Computed values

LuSr2SbO6 in C2/m, No. 12; r²SCAN (remark: without LO-TO splitting); top optical phonon: 765 cm-1
alpha-Si3N4, +1.5% biaxial strain in the (11-20) plane; r²SCAN (remark: without LO-TO splitting); top optical phonon: 1016 cm-1; vs experiment: unstrained Si3N4 (P31c): highest zone-centre phonon 1034 cm⁻¹ (powder, Raman spectroscopy at room temperature)
WSTe in C2/m, No. 12; rVV10 (remark: without LO-TO splitting); top optical phonon: 334 cm-1
Mg4TeSe3 in Pm-3m, No. 221, +2% biaxial strain in the (111) plane; HSE (remark: without LO-TO splitting); top optical phonon: 255 cm-1
Lu2BaO3 in P-3m1, No. 164; AM05 (remark: without LO-TO splitting); top optical phonon: 400 cm-1
Sb2S2Se in R-3m, No. 166, at 3 GPa; r2SCAN+D3(BJ) (remark: without LO-TO splitting); top optical phonon: 297 cm-1
ZnCu2SiO4 in C2/m, No. 12; PET-MAD-S 1.6 (machine-learned potential) (remark: without LO-TO splitting); top optical phonon: 784 cm-1
Cd5SeTe4 in R3m, No. 160, -2% biaxial strain in the (0001) plane; PET-OMat-S (machine-learned potential) (remark: without LO-TO splitting); top optical phonon: 176 cm-1